IrPb (P63/mmc) / AM05 / volume: 20.7 Å3/atom; vs expt.: volume = 19.21 Å³/atom (diffraction)